First-principles data

PBEsol0 run on GaAlO₃ [R32, No. 155] finished: calculated lowest direct bandgap = 6.731 eV [expt.: GaAlO3 (alloy, R-3c): band gap = 6.45 eV (film, XPS energy-loss onset)]
r2SCAN run on Re3B [Cmcm], -2.25% biaxial strain in the (001) plane, other dimensions held finished: N(E) within ~0.2 eV of EF = 0.525 states/eV per atom, avg. in-plane stress (+ = tension) = -22.83 GPa